Formula	Space group	experiment	Functional	Volume per atom [A^3/atom]
Ba3Sc2O7	I4/mmm	-	r²SCAN	15.8
GaCo2La	Pmma	-	r²SCAN	18.3
tin(IV) sulfide	Fd-3m	-	HSE06	23.6
CdCrO4	Cmcm	volume = 14.29 Å³/atom (diffraction)	r²SCAN	14.3
ordered Mg0.75Hg0.25S	P-43m	-	r²SCAN	23.4
CaGeTe2	Pm	-	r²SCAN	31.2
Sr2PbO4	Pbam	volume = 15.47 Å³/atom (diffraction)	r²SCAN+rVV10	15.5
In3ScS6	I4_1/amd	-	r²SCAN+rVV10	23.4